| Compound | Space group | System | experiment | Method | Remark | Result |
|---|---|---|---|---|---|---|
| InAu2Sb (indium gold antimonide) | Pmmm | - | - | HSE06 | - | average Fermi velocity 12.78 10⁵ m/s |
| La-Au compound La2Au | P-3m1 | keeping the La2Ir lattice | - | SCAN | doubtful | average Fermi velocity 2.188 10⁵ m/s |
| Mg-Pt-Ag compound Mg2PtAg | P4/mmm | - | - | HISS+SOC | - | average Fermi velocity 10.04 10⁵ m/s |
| Mo-Au compound MoAu | Pmmn | keeping the TaAu lattice | - | rMS-RPBEl | doubtful | average Fermi velocity 3.563 10⁵ m/s |
| hcp Rh | P63/mmc | - | - | PBEsol+SOC | doubtful | average Fermi velocity 3.742 10⁵ m/s |
| Nb-Cr-Fe compound Nb2CrFe | Fm-3m | - | - | r²SCAN | doubtful | average Fermi velocity 3.217 10⁵ m/s |
| V-Au compound VAu3 | Pm-3m | - | - | r²SCAN | - | average Fermi velocity 3.369 10⁵ m/s |
| Ba-Sr-Cu compound BaSr2Cu | P4mm | - | - | OFR2 | doubtful | average Fermi velocity 2.617 10⁵ m/s |
| La-Ca-Al compound La2CaAl | P4mm | - | - | vdW-DF-C09 | - | average Fermi velocity 2.789 10⁵ m/s |
| α-Ta2C | - | under +2.4% shear between [11-20] and [1-100] | - | r²SCAN | doubtful | average Fermi velocity 4.528 10⁵ m/s |
| Nb-Zn compound Nb3Zn | Pm-3m | - | - | SG4 | doubtful | average Fermi velocity 3.558 10⁵ m/s |
| ZrS (zirconium sulfide) | P4/nmm | (110)-plane biaxial strain: -1.6% | - | TM | doubtful | average Fermi velocity 4.849 10⁵ m/s |
| Cu-Ag-Zn compound Cu2AgZn | Pm | - | - | HSE06 | doubtful | average Fermi velocity 11.77 10⁵ m/s |
| Sc-Zr-Zn compound Sc2ZrZn | P4/mmm | - | - | BLYP | doubtful | average Fermi velocity 2.252 10⁵ m/s |
| LaSbAs | P-6m2 | - | - | HSEsol | doubtful | average Fermi velocity 8.308 10⁵ m/s |
| Ce-Au-Al compound CeAu2Al | Fm-3m | keeping the CeAu2In lattice | - | WC | doubtful | average Fermi velocity 2.406 10⁵ m/s |
| Ta-Zn-Al compound TaZn2Al | P4/mmm | - | - | HISS+SOC | doubtful | average Fermi velocity 9.386 10⁵ m/s |
| Zr-V-Al compound ZrVAl2 | P4/mmm | - | - | LDA | doubtful | average Fermi velocity 3.629 10⁵ m/s |
| Co-Mo compound CoMo | Pm-3m | - | - | r²SCAN | not the ground state; doubtful | average Fermi velocity 5.046 10⁵ m/s |
| B19 AuTi | - | under biaxial strain of +1.5% in the (001) plane, other dimensions fixed | unstrained AuTi (orthorhombic Pmma): ordered moment 0.15 μB (for Ti, neutron diffraction) | PBEsol | - | average Fermi velocity 3.048 10⁵ m/s; spin polarisation of the electronic states near the Fermi level 10.99 %; highest spin moment of any atom 0.487 μ_B; strain energy per atom 7.777 meV atom⁻¹; mean in-plane stress σ∥ (positive = tensile) 4.717 GPa |
| K-Sr-In compound K2SrIn | P4/mmm | - | - | HSE06 | doubtful | average Fermi velocity 3.453 10⁵ m/s |
| Mg-Sc-Pt-Rh compound MgScPtRh | F-43m | - | - | AM05 | - | average Fermi velocity 4.117 10⁵ m/s |
| Mo-Ni-Cu compound MoNiCu2 | P4mm | - | - | r²SCAN | - | average Fermi velocity 3.725 10⁵ m/s; Drude ħω_p (rms average over x, y and z) 5.587 eV; ωp (basal plane) 6.283 eV; unscreened plasma frequency along c 3.832 eV; ⟨ρλ⟩ (orientational average) 8.861 10⁻¹⁶ Ω m²; ab-plane ρ × λ 7.332 10⁻¹⁶ Ω m² |
| Rh-Zn compound Rh3Zn | P4/mmm | - | - | r²SCAN | doubtful | average Fermi velocity 3.227 10⁵ m/s |
| TiBiSe2 | P-6m2 | - | - | TM | - | average Fermi velocity 4.652 10⁵ m/s; spin polarisation of the electronic states near the Fermi level 2.96 %; highest spin moment of any atom 0.485 μ_B |
| ZrZnSb2 (zirconium zinc antimonide) | Amm2 | keeping the ZrAlSb2 lattice | - | HSE06 | doubtful | average Fermi velocity 5.844 10⁵ m/s |
| W-Pd-In compound WPd2In | P4/mmm | - | - | HSE12s+SOC | doubtful | average Fermi velocity 5.124 10⁵ m/s |
| Y-Pd-Ag compound Y2PdAg | P4/mmm | (110)-plane biaxial strain: +2% | - | optB88-vdW | doubtful | average Fermi velocity 4.575 10⁵ m/s; strain energy per atom 6.076 meV atom⁻¹ |
| Nb-V-Mn compound NbVMn2 | Fm-3m | - | - | PBEsol | doubtful | average Fermi velocity 3.501 10⁵ m/s |
| Hf2RuRh | Fm-3m | - | - | LDA (VWN) | doubtful | average Fermi velocity 4.171 10⁵ m/s |
| Ni-Cu-Al compound NiCuAl2 | R3m | - | - | r²SCAN | doubtful | average Fermi velocity 6.153 10⁵ m/s |
| Sr-La-Au compound SrLa2Au | P4mm | - | - | PBEsol+D3(BJ) | doubtful | average Fermi velocity 2.685 10⁵ m/s |